Calculated properties

BaGa2Ge2 (space group I4/mmm), in the unit cell of BaSn2Ge2 by HISS+SOC => calculated band gap 0.00 eV
BaHfSb2O8 (space group P-3m1) by DFT-PBEsol => volume 17.7 Å³/atom
WC-type MoN by DFT (LDA) => volume 9.8 Å³/atom; vs observed: MoN (P63mc): volume = 10.01 Å³/atom (diffraction)
cubic BaSnO3 (space group Pm-3m) by DFT-PBEsol => calculated band gap 0.71 eV; vs observed: band gap = 3.0 eV (cubic perovskite, indirect, approximate)
Ca2SnF8 (space group C2/m) by DFT-PBEsol => static permittivity 8.0
CaCu2GeSi (space group I4mm) by MACE-MPA-0 (machine-learned potential) => shear modulus (Hill average) 44.63 GPa, Young's modulus (Hill average) 114.1 GPa, elastic constant C11 149.5 GPa, elastic constant C12 26.35 GPa, elastic constant C13 68.11 GPa, elastic constant C33 159.5 GPa
cubic RhSi (space group P2_13) by DFT-r2SCAN => density 8.458 g/cm³, mean distance to the nearest neighbour 2.483 Å, lattice constant a 4.686 Å, mean distance from the Rh site to its 13 nearest neighbours 2.685 Å; vs observed: density = 8.5 g/cm³ (B20, X-ray density), a = 4.674 Å (FeSi type)
Ba2CuSi (space group R3m) by SCAN => density of states within about 0.2 eV of the Fermi level 0.625 states/eV per atom, mean Fermi velocity 3.152 10⁵ m/s
PbCO2Cl (space group C2/m), -1% biaxial strain in the (010) plane by DFT-PBEsol => lowest optical phonon at the zone centre (negative if imaginary) 36.27 cm⁻¹, mean electronic relative permittivity 4.800, long-wavelength refractive index (mean over directions) 2.191
ZnGeS2 (space group P3m1) by r2SCAN+rVV10 => calculated band gap 1.60 eV
BN (space group P-6m2), under 4.5 GPa by r2SCAN+rVV10 => volume 8.1 Å³/atom; vs observed: BN (F-43m) at ambient pressure: volume = 5.91 Å³/atom (diffraction)
Ba3GeO5 (space group P-43m) by DFT-PBEsol => energy of formation -2.52 eV/atom
GaAlB2P4 (space group Pm) by PET-OMat-S (machine-learned potential) (remark: without LO-TO splitting) => top optical phonon 710 cm-1
Cs2KRhH6 (space group Fm-3m) by r2SCAN+SOC => mean electron mass 0.80 m_e
MgCd2S3 (space group I-4m2), +1.5% [001] uniaxial strain by vdW-DF-C09 => volume 24.0 Å³/atom
LaLuCo2Si2 (space group Imma), +1.2% [100] uniaxial strain by DFT-r2SCAN => volume 18.6 Å³/atom
Cs2PdCuCl6 (space group I4/mmm) by SevenNet-l3i5 (machine-learned potential) => volume 28.6 Å³/atom
B1 ZrN, ε_biax = +1.6% in the (110) plane, all other strains zero by DFT-r2SCAN => mean distance to the nearest neighbour 2.312 Å, shortest distance from N to its first shell of neighbours 2.312 Å, longest distance from N to its first shell of neighbours 2.330 Å
TiV2MoN4 (space group P3m1) by DFT-r2SCAN => density of states within about 0.2 eV of the Fermi level 0.520 states/eV per atom, shear modulus (Hill average) 224.1 GPa, Young's modulus (Hill average) 549.6 GPa, elastic constant C11 571.1 GPa, elastic constant C12 195.7 GPa, elastic constant C13 173.8 GPa
BaAgSi3 (space group I4mm) by SevenNet-0 (machine-learned potential) => bulk modulus 65 GPa
fcc Au, +3% strain along [110], no Poisson relaxation by WC => density of states within about 0.2 eV of the Fermi level 0.282 states/eV per atom, mean Fermi velocity 13.62 10⁵ m/s, Drude plasma energy (mean over directions) 8.904 eV, resistivity times mean free path, ρλ (mean over directions) 8.588 10⁻¹⁶ Ω m², uniaxial stress, positive in tension 6.759 GPa; vs observed: unstrained Au (Fm-3m): plasma energy = 8.83 eV (optical constants)
VPtGa (space group F-43m) by SCAN => mean electron mass 0.30 m_e
La2MnCoSi6 (space group Amm2), -0.75% biaxial strain in the (001) plane by DFT-r2SCAN => volume 16.9 Å³/atom
EuC2 (space group I4/mmm) by SevenNet-0 (machine-learned potential) => lowest optical phonon at the zone centre (negative if imaginary) 175.3 cm⁻¹
Ru2CO (space group R3m) by OFR2 => volume 10.6 Å³/atom
scheelite-type CaMoO4 (space group I4_1/a), -1.5% [110] uniaxial strain by DFT-HSE06 => calculated smallest direct gap 5.028 eV, energy relative to the unstrained cell 1.025 meV/atom, uniaxial stress, positive in tension -1.678 GPa; vs observed: unstrained CaMoO4 (I41/a): band gap = 4.76 eV (single crystal, optical absorption edge)
CsBaBr3 (space group I4/mcm) by DFT-HSE06 => calculated band gap 5.39 eV
rock-salt YN (space group Fm-3m), shear strain of +1.2% between the [001] and [110] directions by M08-HX => calculated smallest direct gap 3.906 eV; vs observed: unstrained YN (Fm-3m): smallest direct gap = 1.45 eV (powder, optical absorption edge)
LaGaAl (space group P-6m2) by DFT-HSE06 => energy of formation -0.71 eV/atom
InGa2AlO6 (space group R-3) by HLE16 (remark: doubtful) => hole mass (harmonic mean over directions) 3.341 m_e
TlSeS (space group P2_1/c) by DFT-r2SCAN => calculated smallest direct gap 1.192 eV
PbCdSSe (space group P3m1) by DFT-PBEsol => bulk modulus 49 GPa